tetragonal BaH$_{2}$GeO$_{4}$ (I$\bar{4}$2d, no. 122), fixed SrH$_{2}$GeO$_{4}$ cell by HSE06@PBE => computed bandgap energy 6.61 eV
NiS (Fm-3m), +1% biaxial strain in the (001) plane, other dimensions held by WC => computed bandgap energy 0.00 eV [lab value: unstrained NiS (hexagonal NiAs-type, low-temperature phase, P63/mmc): band gap = 0.15 eV (single crystal, optical reflectivity)]
InScAlN3 (P21), on the lattice of InGaAlN3 by DFT-HSE06 => computed bandgap energy 4.07 eV
rhombohedral Ga$_{3}$AlPAs$_{3}$ (R3m, no. 160), +2% biaxial strain in (0001), no Poisson relaxation by PBE+D4 => computed bandgap energy 0.64 eV
rhombohedral K$_{4}$ZnP$_{2}$ (R$\bar{3}$m, no. 166), [0001], [1$\bar{1}$00] shear strain component = +3% by HSE06@PBE => computed bandgap energy 1.62 eV
orthorhombic GaAl$_{5}$N$_{6}$ (Amm2, no. 38) by DFT-PBEsol => computed bandgap energy 2.78 eV
wurtzite GaSb (P6$_{3}$mc, no. 186), under an applied pressure of 2 GPa by vdW-DF-cx (remark: doubtful: the gap is so narrow that the bands may be crossed or inverted) => computed bandgap energy 0.10 eV [lab value: GaSb (P63mc): band gap = 0.84 eV (nanostructure, monochromated valence EELS onset)]
TaNbN2 (Pmm2) by DFT-r2SCAN => computed bandgap energy 0.00 eV
hexagonal LiBaP (P$\bar{6}$2m, no. 189), +2.4% biaxial strain in (0001), no Poisson relaxation by DFT-HSE06 => computed bandgap energy 1.43 eV
ZrSiO4 (F-43m) by HSE06@PBE => computed bandgap energy 6.45 eV [lab value: ZrSiO4 (body-centred tetragonal, I41/amd): band gap = 6.5 eV (approximate experimental value)]
3C-SiC (F$\bar{4}$3m, no. 216) by PBE0@PBE => computed bandgap energy 2.90 eV [lab value: band gap = 2.4 eV (cubic 3C zincblende)]
Al₂GaInSc₈N₁₂ (P1̄), -3% (001) biaxial strain by DFT-PBE => computed bandgap energy 0.68 eV
trigonal Mo$_{4}$SeTe$_{7}$ (P3m1, no. 156), +0.5% axial strain in the [1$\bar{1}$00] direction by HSE06@PBE => computed bandgap energy 0.88 eV
Nb3TiN4 (P-6m2), -3% biaxial strain in the (0001) plane by DFT (LDA) => computed bandgap energy 0.00 eV
rutile SnO$_{2}$ (P4$_{2}$/mnm, no. 136) by DFT (LDA) => computed bandgap energy 1.13 eV [lab value: band gap = 3.7 eV (rutile, 0 K)]
ZrN (P63/mmc), on the lattice of NbN by DFT-PBEsol => computed bandgap energy 0.00 eV [lab value: unstrained ZrN (Fm-3m): band gap = 0 eV (a metal, no gap)]
NiAs-type MoN, +1% axial strain in the [0001] direction by DFT (LDA) => computed bandgap energy 0.00 eV [lab value: unstrained MoN (phase not stated): band gap = 0 eV (a metal, no gap)]
ZrS$_{2}$, nanosheet, fixed ZrSe$_{2}$ cell by HSEsol => computed bandgap energy 2.22 eV
trigonal GaAlAs$_{2}$ (P3m1, no. 156), biaxial ε$_{∥}$ = +2%, (0001) plane by GW (G₀W₀@PBE) => computed bandgap energy 1.11 eV
InGaTe$_{2}$, nanosheet by PBE0@PBE => computed bandgap energy 2.67 eV
epsilon-Ag$_{3}$Sn, biaxial ε$_{∥}$ = +0.8%, (010) plane by PW91 => computed bandgap energy 0.00 eV [lab value: unstrained Ag3Sn (Pmmn): band gap = 0 eV (a metal, no gap)]
tetragonal GeSi$_{5}$ (I$\bar{4}$m2, no. 119) by GW (G₀W₀@PBE) => computed bandgap energy 1.04 eV
trigonal TiSnS$_{4}$ (P$\bar{3}$m1, no. 164) by TPSS => computed bandgap energy 0.31 eV
monoclinic Co$_{2}$AgAl$_{3}$ (Cm, no. 8), under an applied pressure of 4.5 GPa by DFT-PBE => computed bandgap energy 0.00 eV